Q: What does HSE06 give for a (010) film of SrCl2 (about 13 Å thick, with I for the outermost Cl)?
A: The computed minimum direct energy gap is 4.937 eV.

Q: What does PBEsol give for zinc blende gallium mononitride(110) surface (6.4 Å thin film) (remark: doubtful: it includes the strain energy of another functional's geometry)?
A: The surface energy is 2.0 J m-2.

Task: estimate the MACE-MPA-0 (machine-learned potential) result for scheelite hafnium germanate.
Answer: cell volume per atom 11 Å3/atom
In experiments on it, the volume is 10.34 Å³/atom (diffraction).

Task: estimate the HSE06 result for elpasolite CrKRb2F6.
Answer: net spin moment 0.3 Bohr magnetons per atom